compound; symmetry; system; measured; theory; remark; result
marcasite-type chromium diantimonide; -; (010) facet, t_film = 3.4 Å; -; GGA-PBE; not the ground state; "density of states within about 0.2 eV of the Fermi energy 1.026 states/eV per atom; DOS spin polarization near EF 7.00 %; highest spin moment of any atom 3.700 Bohr magnetons"
Na2SrV4O12; P4/nbm; -; -; GGA-PBEsol; -; calculated bandgap energy 2.95 eV
vanadium(IV) oxide (VO2); -; (100) slab, ~11 Å thick, outermost O replaced by Se; -; DFT-LDA; -; workfunction 5.09 eV
double perovskite strontium magnesium tungstate; I4/m; neutral Mg-site vacancy, 40-atom simulation cell; -; GGA-PBE; doubtful: the moment doesn't fit the electron count, so bands are partly filled on this k-mesh; "M_tot per cell 0.701 Bohr magnetons; highest spin moment of any atom 0.115 Bohr magnetons"
rock-salt cerium monosulfide; -; (110) facet, t_film = 10.1 Å; -; r²SCAN; -; E_surf 1.34 J m⁻²
Hf5GeN8; R-3m; -; -; PET-OMat-S+D3(BJ) (machine-learned potential); -; bulk modulus 210 GPa
Ga2AlAs2Sb; Imm2; (100) facet, t_film = 4.2 Å; -; PET-OMAD-S (machine-learned potential); -; E_surf 0.55 J m⁻²
InGa2Al3P6; P31m; -; -; TPSS; -; "calculated largest Eg near the Fermi energy 1.715 eV; calculated energy gap between occupied and unoccupied states 1.715 eV"
Ga3SbAs2; P3m1; (11-20) surface, 4.2 Å film; -; PBE+D3(BJ); doubtful: it includes the strain energy of another functional's geometry; E_surf 0.58 J m⁻²
ordered Mg0.25Cd0.25Zn0.5Se0.75S0.25; Cm; -; -; PET-OMat-S (machine-learned potential); -; E_f -0.84 eV/atom
ZrMoS4; P-6m2; P on the S site (next to 3 Mo), 1-in-16 replacement; -; LAK; doubtful: it includes the strain energy of another functional's geometry; substitutional energy 1.52 eV
Sr3MgIrO6; R-3c; -; -; HSE; -; highest spin moment of any atom 0.507 Bohr magnetons
hafnium dioxide (HfO2); P-3m1; free-standing 2D crystal, 3 monolayers; -; HSE06@PBE; -; VBM depth below vacuum 9.05 eV
HfPt3Se4Te4; P3m1; free-standing 2D crystal, 1-layer; -; HSE; -; calculated direct band gap 1.239 eV
tantalum(V) oxide (Ta2O5); Pmmn; (010) facet, t_film = 13.1 Å; -; revPBE; -; E_surf 0.56 J m⁻²
Hf2ZrS4Te2; C2/m; free-standing 2D crystal, 2 monolayers; -; optB88-vdW; -; hole eff. mass (directional harmonic avg.) 0.238 m_0
Sc5N4P; I4/m; (001) facet, t_film = 9.5 Å; -; GGA-PBE; -; "mean nearest-neighbor separation 2.212 Å; z_max − z_min of the slab's atomic positions 8.225 Å; minimum interatomic distance 2.148 Å"
MoPBr; P6_3mc; free-standing 2D crystal, 3 monolayers; -; PBE+D3(BJ); -; calculated bandgap energy 0.00 eV
SnGe4Si; P3m1; -; -; GGA-PBEsol; -; "C44 37.18 GPa; Hill-averaged Poisson ratio 0.245; hardness (Vickers, empirical estimate) 6.047 GPa; longitudinal acoustic velocity (polycrystalline average) 4.876 km/s; vt (polycrystal) 2.833 km/s; ΘD (elastic) 323.3 K"
ordered ZnSn0.5Ge0.5N2; Pc; -; -; GGA-PBEsol; -; atomic volume 12.3 Å3/atom
Hg5In2Te8; I-4m2; Ga on the Hg site (site 1 of 2), 1-in-10 replacement; -; GGA-PBEsol; -; "unit-cell parameter a 9.127 Å; lattice parameter c 12.41 Å; average distance from the dopant site to its 4 nearest neighbors 2.669 Å; per-atom volume change ΔV/V0 -0.346 %"
Al3As2Sb; P3m1; -; -; DFT-LDA; -; "calculated largest Eg near the Fermi energy 0.413 eV; calculated energy gap between occupied and unoccupied states 0.413 eV"
GaAlO3; -; Hg on the Ga site in a sheet, 1-in-7 replacement; -; AM05; doubtful; workfunction 8.31 eV
GaAlNP; P3m1; -; -; SevenNet-l3i5 (machine-learned potential); -; atomic volume 15.1 Å3/atom
TaNbO5; P2_1/m; (010) facet, t_film = 3.8 Å; -; HSE06@PBE; -; calculated direct band gap 4.811 eV
ThTe2I2; C2/m; -; volume = 39.44 Å³/atom (diffraction); r2SCAN+D3(BJ); -; atomic volume 40.4 Å3/atom
HgPb2Sn; Cm; -; -; GGA-PBEsol; -; "unit-cell parameter a 6.056 Å; b lattice parameter 3.410 Å; lattice parameter c 10.78 Å; mass per unit volume 11.08 g/cm3; mean nearest-neighbor separation 3.193 Å; β angle of the conventional unit cell 98.98 deg"
alpha-quartz GeO2; P3221; (0001) surface, 11.4 Å film; -; r²SCAN; -; "mean nearest-neighbor separation 1.738 Å; z_max − z_min of the slab's atomic positions 8.755 Å; minimum interatomic distance 1.730 Å"
ordered W0.5Mo0.5Se2; Pmma; -; -; PBE+D3(BJ); -; E_f -0.62 eV/atom
ordered Rb0.5Na0.5F; P4/mmm; (110) facet, t_film = 13.2 Å; -; r²SCAN; -; E_vac − E_CBM 0.51 eV
Ga2S2Te; I4_1md; Pb on the Ga site, 1-in-12 replacement; -; PBE0; -; "calculated energy gap between occupied and unoccupied states 1.379 eV; M_tot per cell 1 Bohr magnetons; highest spin moment of any atom 0.299 Bohr magnetons"
NbTa2VSe8; P-1; -; -; GGA-PBEsol; not the ground state; atomic volume 20.7 Å3/atom